NdCd12 in I4/mmm; DFT (r2SCAN); V/N 22 Å³/atom
Th4GeAs3 in Pm-3m, #221; r2SCAN+rVV10; V/N 27 Å³/atom
RbScTe4 in P4/nbm, #125; r2SCANh; V/N 34 Å³/atom
pyrite-type CdSe2; r2SCAN+rVV10; V/N 24 Å³/atom
Cu3(AsO4)2 in P-1, #2; r2SCAN+U; V/N 12 Å³/atom [lab value: Cu3(AsO4)2 (P21/c): volume 11.89 Å³/atom (diffraction)]
LiLa3Ti2O9 in P21/c, #14; r2SCANh; V/N 12 Å³/atom
AgAlTe2 in I-42d, #122; DFT (r2SCAN); V/N 31 Å³/atom [lab value: volume 29.31 Å³/atom (diffraction)]
SrZnB2O5 in C2; hybrid DFT (HSE06); V/N 12 Å³/atom
Ce3ZrO8 in P4/mmm, #123; hybrid DFT (HSE06); V/N 13 Å³/atom
ZrTiZn2 in Fm-3m, #225; DFT (r2SCAN); V/N 17 Å³/atom
wurtzite-derived Zn3MoN4; hybrid DFT (HSE06); V/N 12 Å³/atom [lab value: volume 12.33 Å³/atom (295 K, diffraction)]
Y5SbSe4 in Immm; DFT (r2SCAN); V/N 25 Å³/atom
K2NaInAs2 in Ibam, #72; hybrid DFT (HSE06); V/N 30 Å³/atom [lab value: volume 29.26 Å³/atom (diffraction)]
Rb4SnS4 in P-43n, #218; hybrid DFT (HSE06); V/N 35 Å³/atom [lab value: volume 33.81 Å³/atom (294 K, diffraction)]
CdSc2O4 in Fd-3m; DFT (r2SCAN); V/N 13 Å³/atom
AuSbSe in Pca21; r2SCAN+rVV10; V/N 26 Å³/atom
VCo7 in Fm-3m; DFT (r2SCAN); V/N 11 Å³/atom
Zr2Zn in I4/mmm; DFT (r2SCAN); V/N 20 Å³/atom
GeSiO4 in I-4, #82; DFT (r2SCAN); V/N 15 Å³/atom
Cu2BeSnTe4 in I-4, #82; DFT (r2SCAN); V/N 27 Å³/atom
LaZrPt in P4/nmm; r2SCAN+D4; V/N 26 Å³/atom
NaAlSe2 in I4/mcm, #140; B3LYP; V/N 25 Å³/atom [lab value: NaAlSe2 (C2/c): volume 24.88 Å³/atom (diffraction)]
Rb2Tl2V2O7 in P-3m1, #164; r2SCAN+U; V/N 19 Å³/atom
CaVSi2O6 in C2/c; r2SCAN+U+rVV10; V/N 11 Å³/atom
La2Ni2Si in Immm; r2SCAN+rVV10; V/N 20 Å³/atom
hafnon (HfSiO4); r2SCANh; V/N 11 Å³/atom [lab value: volume 10.73 Å³/atom (diffraction)]
Ti4CO in I-4m2, #119; DFT (r2SCAN); V/N 13 Å³/atom
Nb5Ge3C in P63/mcm, #193; DFT (r2SCAN); V/N 15 Å³/atom
Ba2Bi2O5 in P21/c, #14; r2SCAN+rVV10; V/N 18 Å³/atom
TlPt2Se3 in P-3m1, #164; DFT (r2SCAN); V/N 24 Å³/atom
Mo2As3P in Cm; DFT (r2SCAN); V/N 16 Å³/atom
Sc3Te2S2 in C2/m, #12; DFT (r2SCAN); V/N 24 Å³/atom